Co₂S in Fm3̄m, No. 225 / PBE / ΔEf -0.19 eV/atom
CaSiN₂ (calcium silicon nitride) in I4̄2d, No. 122, compare: elements / BEEF-vdW / E_f (BEEF-vdW) -1.203 eV/atom / BEEF-vdW ensemble spread in E_form 0.210 eV/atom
As₂Sn₂Sr in R3̄m, No. 166 / PBE / atomic volume 28.8 Å³ per atom; vs expt.: volume 27.27 Å³/atom (diffraction)
Cl₄CrNa₂ in P2₁/c, No. 14 / r2SCAN / density 2.53 g cm⁻³ / formation energy ΔEcp relative to the most competing phases 5 meV per atom / E_coh 3.34 eV/atom
Cs₂FFeO₂ in C222₁, No. 20 / PBE / maximum local moment m_max 3.18 μ_B / saturation magnetic polarisation Js 0.00 T / FM stabilisation energy against the most favourable competing order -593 meV per magnetic atom
F₅OV₂ in P4cc, No. 103 / r2SCAN+rVV10 / maximum local moment m_max 1.50 μ_B / saturation magnetic polarisation Js 0.11 T / FM stabilisation energy against the most favourable competing order -4 meV per magnetic atom
Cd2Os2O7 in Fd-3m / r2SCAN with spin-orbit coupling, self-consistent / self-consistent r2SCAN magnetocrystalline anisotropy constant K 0.22 MJ/m³ / magnetocrystalline anisotropy energy per magnetic site in r2SCAN with self-consistent spin-orbit coupling 0.091 meV
Cs4NiPdO4 in C2/m / r2SCAN+rVV10 / compression modulus 64 GPa